{"formula": "Mg3Ni3P4", "sg": "P-43m", "xc": "r2SCAN+rVV10", "computed band gap [eV]": 0.00}
{"formula": "Cu5Al2", "sg": "I4/mmm", "case": "at 2.5 GPa", "xc": "HSE06", "computed band gap [eV]": 0.00}
{"formula": "MgZnLa2In2", "sg": "C2/m", "xc": "HSE06", "computed band gap [eV]": 0.00}
{"formula": "LiK2P", "sg": "Cmcm", "xc": "B3LYP", "computed band gap [eV]": 2.07}
{"formula": "C14H14PtO16", "sg": "P-1", "xc": "HSE06", "computed band gap [eV]": 2.98}
{"formula": "Mg2Si", "sg": "Fm-3m", "xc": "LAK", "computed band gap [eV]": 0.84, "experiment": "band gap 0.77 eV (cubic)"}
{"formula": "tin ditelluride", "sg": "R-3m", "case": "under an applied pressure of 2 GPa", "xc": "r2SCAN+rVV10", "computed band gap [eV]": 0.00}
{"formula": "Li2NiBr5", "sg": "Cm", "case": "+1.6% biaxial strain in the (010) plane", "xc": "HSE06", "computed band gap [eV]": 0.99}
{"formula": "AgCaSb", "sg": "P-6m2", "xc": "r2SCAN", "computed band gap [eV]": 0.00}
{"formula": "WCl3Br", "sg": "C2/m", "case": "under an applied pressure of 0.5 GPa", "xc": "EV93", "computed band gap [eV]": 0.26}
{"formula": "HfTi2BaO6", "sg": "P4/mmm", "xc": "HSE06", "computed band gap [eV]": 0.00}
{"formula": "Sn3Zr2S4Se6", "sg": "P3m1", "xc": "HSE06+D3(BJ)", "computed band gap [eV]": 1.01}
{"formula": "Zr4MoHfN6", "sg": "Pm", "case": "ε = +2.4% along [001], all other strain components zero", "xc": "r2SCAN", "computed band gap [eV]": 0.00}
{"formula": "In3S4", "sg": "C2/m", "xc": "rVV10", "computed band gap [eV]": 0.00}
{"formula": "HgAg2SiSSe3", "sg": "Cm", "xc": "HSE06", "computed band gap [eV]": 1.07}
{"formula": "Mo3Co2NiSi3", "sg": "P3m1", "case": "-1% uniaxial strain along [1-100]", "xc": "r2SCAN+rVV10", "computed band gap [eV]": 0.00}
{"formula": "TiRu5Al4", "sg": "P4/mmm", "case": "at 5 GPa", "xc": "HSE06", "computed band gap [eV]": 0.00}
{"formula": "chalcopyrite silver aluminum sulfide", "sg": "I-42d", "case": "under an applied pressure of 2 GPa", "xc": "HSE12", "computed band gap [eV]": 3.66, "experiment": "AgAlS2 (chalcopyrite, I-42d) at ambient pressure: band gap 3.13 eV"}
{"formula": "TlAuPdZr", "sg": "F-43m", "xc": "WC", "computed band gap [eV]": 0.00}
{"formula": "NbHfSe2Te2", "sg": "C2/m", "case": "(100) in-plane biaxial strain of -1%", "xc": "r2SCAN+rVV10", "computed band gap [eV]": 0.00}
{"formula": "ZnCu2Ca2O2S2", "sg": "I4/mmm", "xc": "r2SCAN0", "computed band gap [eV]": 3.28}
{"formula": "In4AgAuNi2", "sg": "P2/m", "xc": "r2SCAN+rVV10", "computed band gap [eV]": 0.00}
{"formula": "Zn2MgCa3N2P2", "sg": "Pm", "xc": "r2SCAN+D4", "computed band gap [eV]": 1.09}
{"formula": "copper aluminate spinel", "case": "ε_[111] = +1%, uniaxial", "xc": "TM", "computed band gap [eV]": 0.00}
{"formula": "In2CaSiO6", "sg": "Cc", "case": "under an applied pressure of 6 GPa", "xc": "PBEsol", "computed band gap [eV]": 2.35}
{"formula": "scandium(III) sulfide", "sg": "Fddd", "xc": "r2SCAN+D3(BJ)", "computed band gap [eV]": 1.30, "experiment": "band gap 2.53 eV (powder, diffuse reflection spectroscopy)"}
{"formula": "Co2MoHf3Ge3", "sg": "Amm2", "xc": "HSE06", "computed band gap [eV]": 0.00}
{"formula": "Nb4ScZrHf2", "sg": "Cmm2", "case": "Cmm2 atomic arrangement with 0% mixed pairs", "xc": "PBEsol", "computed band gap [eV]": 0.00}
{"formula": "C14H10N4O4", "sg": "P-1", "xc": "DD-r2SCANH", "computed band gap [eV]": 6.50}
{"formula": "IrSbTe", "sg": "P213", "case": "+1% biaxial strain in the (111) plane", "xc": "rSCAN", "computed band gap [eV]": 0.87}
{"formula": "body-centered cubic argon", "xc": "mTASK", "computed band gap [eV]": 14.65, "experiment": "Ar (solid): band gap 14.2 eV (direct)"}
{"formula": "ordered GaTe0.5Se0.25S0.25", "sg": "Pm", "case": "ε_[010] = +2%, uniaxial", "xc": "Hartree-Fock", "remark": "doubtful: the cells may differ in a second way, such as a distortion that only some of them made, so their differences needn't come from the stated change", "computed band gap [eV]": 6.51}